{"compound": "SrSnSe2", "space_group": "R-3m", "method": "PBE", "lowest optical phonon frequency at Γ (imaginary shown as negative) [cm^-1]": 45.04}
{"compound": "CrVPt2Cd2", "space_group": "Cm", "method": "optB88-vdW", "magnetic moment [Bohr magnetons per atom]": 0.00}
{"compound": "SrCr2As2", "space_group": "I4/mmm", "system": "+2.4% uniaxial strain along [001]", "measured": "unstrained SrCr2As2 (I4/mmm): band gap = 0 eV (metallic, no gap)", "method": "BLYP", "calculated energy band gap [eV]": 0.00}
{"compound": "MgZn3O4", "space_group": "Pmc21", "system": "ordered Pmc21 structure with 42% unlike-atom pairs", "method": "PBE", "calculated density [g/cm^3]": 4.783, "mean NN distance [angstrom]": 1.994, "lattice parameter a [angstrom]": 3.297, "b-axis lattice constant [angstrom]": 11.37, "c-axis length [angstrom]": 5.269}
{"compound": "14H-SiC", "space_group": "P3m1", "system": "-0.8% biaxial strain in the (0001) plane", "measured": "unstrained SiC (4H, P63mc): density = 3.16 g/cm³; unstrained SiC (P3m1): a = 3.08, c = 35.277 Å (diffraction)", "method": "PBEsol", "lattice parameter a [angstrom]": 3.060, "c-axis length [angstrom]": 35.37, "calculated density [g/cm^3]": 3.250, "mean NN distance [angstrom]": 1.878, "minimum first-shell coordination distance d_min of Si [angstrom]": 1.877, "longest center-to-vertex distance in the Si coordination polyhedron [angstrom]": 1.895}
{"compound": "Y3ScO6", "space_group": "R3", "method": "PBEsol", "remark": "doubtful", "harmonic average of the effective mass of holes over crystal directions [m_e]": 2.801}
{"compound": "Ge3SiO8", "space_group": "R-3", "system": "ε_biax = -1.2% in the (0001) plane", "method": "rev-vdW-DF2", "calculated energy band gap [eV]": 1.72}
{"compound": "YSc2Al2N5", "space_group": "R3m", "method": "PET-OMat-S (machine-learned potential)", "mean atomic volume [Å3/atom]": 10.9}
{"compound": "Na6GeTe", "space_group": "P-6m2", "method": "PET-OMat-S (machine-learned potential)", "second-order elastic constant C44 [GPa]": 5.93}
{"compound": "In2Ga3As5", "space_group": "Imm2", "measured": "Ga0.6In0.4As (alloy, F-43m): band gap = 0.9 eV (polycrystal, direct, n-type, extrapolated to 0 K, optical absorption)", "method": "HSE06+D3(BJ)", "calculated smallest direct gap [eV]": 0.840}
{"compound": "CdBe3Te4", "space_group": "P-43m", "method": "PBEsol", "B0 [GPa]": 55}
{"compound": "CaPbS2", "space_group": "P4/mmm", "method": "PBE", "Debye temperature from elastic wave velocities [K]": 283.1}
{"compound": "TlInAs2", "space_group": "P4/mmm", "method": "PBEsol", "lattice parameter a [angstrom]": 3.768, "c-axis length [angstrom]": 6.767, "calculated density [g/cm^3]": 8.107, "mean NN distance [angstrom]": 2.861}
{"compound": "HfZrO4", "space_group": "I41/a", "method": "HSE06@PBE", "calculated energy band gap [eV]": 6.28}
{"compound": "MgCdZn2Se4", "space_group": "P3m1", "system": "in the MgCdZn2S4 lattice", "method": "PBE", "me* [m_e]": 0.13}
{"compound": "ZnCdO2", "space_group": "P4/mmm", "system": "at 12 GPa", "method": "PET-OMat-S (machine-learned potential)", "mean atomic volume [Å3/atom]": 11.3}